Formula	Symmetry	Case	observed	Method	Remark	Result
Ge1 Mg1 O2	P4mm, no. 99	-	-	LDA	-	formation energy from the elements -1.97 eV atom⁻¹
InGa4AlP6	R3	-1% biaxial strain in the (0001) plane	-	HSE06@PBE	-	theoretical min. direct gap 2.247 eV
C1 Mg3 Te1	Pm3̄m, no. 221	(001) plane strained biaxially by +1.6%	-	r2SCAN	-	theoretical min. direct gap 1.081 eV
Co1 Ti1	Pm3̄m, no. 221	-	-	PBEsol	without LO-TO splitting	highest optical phonon frequency at Γ 235 cm-1
CSi3	P3m1	+0.5% uniaxial strain along [0001]	-	PBE	without LO-TO splitting	highest optical phonon frequency at Γ 690 cm-1
As1 Br3 Mg2 Pb1	P4/mmm, no. 123	in the Mg₂PbPBr₃ lattice	-	PBE+D3	-	near-Fermi-level density of states (DOS, window half-width ≈ 0.2 eV) 0.136 states/eV per atom
ruthenia (RuO₂)	I4₁/amd, no. 141	-	RuO2 (P42/mnm): formation enthalpy -72.8 kcal/mol (298 K)	LAK	doubtful: it includes the strain energy of another functional's geometry	formation energy from the elements -1.12 eV atom⁻¹
ScGaN2	R-3m	-	-	PBE	-	effective mass of electrons 0.51 mₑ
Ge1 O3 Sn1	C2/m, no. 12	(001) plane strained biaxially by +1.5%	-	vdW-DF-cx	-	V/N 13.6 Å^3/atom
Cu1 Mo3	R3̄m, no. 166	-	-	LAK	doubtful	average band velocity magnitude at EF 5.099 10⁵ m/s
ReMoWSe9	P3m1	-	-	PET-MAD-S 1.6 (machine-learned potential)	without LO-TO splitting	highest optical phonon frequency at Γ 307 cm-1
Hf1 O8 Ti1 Zr2	Cmmm, no. 65	(001) plane strained biaxially by -2%	-	HSE06	-	theoretical energy gap 4.19 eV
Mo1 Re1 S4	-	ultrathin sheet, biaxially strained in plane by -1.5%	-	PBEsol	-	near-Fermi-level density of states (DOS, window half-width ≈ 0.2 eV) 0.459 states/eV per atom; E_strain 4.891 meV/atom; average in-plane stress (tensile positive) -1.984 N/m
Ba2 Hf1 Te6 Zr1	P3̄m1, no. 164	-	-	PBE	-	density ρ 6.237 g/cc; nearest-neighbor distance averaged over all atoms 3.090 Å; cell length a 7.794 Å; unit-cell parameter c 6.630 Å; mean distance d_avg of the 2 nearest atoms from the Te site 2.896 Å
Al2CoNi	P4/mmm	-	-	LDA	-	formation energy from the elements -0.69 eV atom⁻¹
As1 Ni1 Pr1	P6₃/mmc, no. 194	-	-	PBE	-	V/N 20.2 Å^3/atom
Al6P2As3Sb	Cm	on the lattice of Ga6P2As3Sb	-	HSE06	-	theoretical energy gap 1.51 eV
Al3 As1 Ga1 Sb3	Cm, no. 8	-	-	PBEsol	-	V/N 27.5 Å^3/atom
magnesium silicon nitride (MgSiN₂)	P3m1, no. 156	-	MgSiN2 (Pna21): smallest direct gap 6.35 eV (film, optical transmittance)	HSE06	-	theoretical min. direct gap 2.881 eV
ordered Nb₀.₅Ta₀.₅W	P2/m, no. 10	(001) plane strained biaxially by -0.8%	-	PBE	-	near-Fermi-level density of states (DOS, window half-width ≈ 0.2 eV) 0.722 states/eV per atom; average band velocity magnitude at EF 5.561 10⁵ m/s; mean in-plane stress σ∥ (positive = tensile) -2.318 GPa
C3 Si1 V4	P6₃/mmc, no. 194	-	-	PBEsol	-	near-Fermi-level density of states (DOS, window half-width ≈ 0.4 eV) 0.576 states/eV per atom; Voigt–Reuss–Hill shear modulus 161.2 GPa; E_Hill 400.4 GPa; stiffness matrix element C11 452.1 GPa; stiffness matrix element C12 162.6 GPa; stiffness matrix element C13 167.4 GPa
ordered Si₀.₂₅Ge₀.₇₅	P6̄m2, no. 187	-	-	GFN1-xTB (tight binding)	without LO-TO splitting	highest optical phonon frequency at Γ 369 cm-1
Re1 S1 Te1	P6̄m2, no. 187	-	-	rev-vdW-DF2	doubtful: it includes the strain energy of another functional's geometry	formation energy from the elements 0.01 eV atom⁻¹
Co5Pt2Cu	P3m1	-	-	PBEsol	-	V/N 12.1 Å^3/atom
Ga2 N3 Y1	P3̄m1, no. 164	-	-	HSE03	-	theoretical min. direct gap 2.283 eV
ordered CdSe₀.₅Te₀.₅	R3m, no. 160	(0001) plane strained biaxially by -2.4%	-	PET-OMat-S+D3(BJ) (machine-learned potential)	-	lowest Γ-point phonon frequency excluding acoustic modes (imaginary reported as negative) 23.41 cm-1
ZrSiO4	I41/amd	-1.5% biaxial strain in the (001) plane	-	PBEsol	-	εzz (z normal to the (001) plane) 1.044 %
Co12 Ta1 Ti3	R3̄m, no. 166	-	-	PBE	doubtful: it includes the strain energy of another functional's geometry	formation energy from the elements -0.18 eV atom⁻¹
TiYAl2O6	P-3m1	+4.5% shear strain between [1-100] and [0001]	-	WC	doubtful: the average over energy may be far from the value at the Fermi level itself, and can even change the other way	near-Fermi-level density of states (DOS, window half-width ≈ 0.2 eV) 0.278 states/eV per atom
niobium monoarsenide (NbAs)	Fm3̄m, no. 225	-	-	PBEsol	-	formation energy from the elements -0.28 eV atom⁻¹
antifluorite dimagnesium stannide	Fm3̄m, no. 225	+1.5% [001]/[110] shear strain	unstrained Mg2Sn (antifluorite, Fm-3m): highest zone-centre phonon 221 cm⁻¹ (ceramic, 300 K, Raman spectroscopy)	optB88-vdW	without LO-TO splitting	highest optical phonon frequency at Γ 225 cm-1
ordered AlP₀.₃₇₅As₀.₆₂₅	P2, no. 3	in the Ga₈P₃As₅ lattice	-	PBEsol	-	effective mass of electrons 0.30 mₑ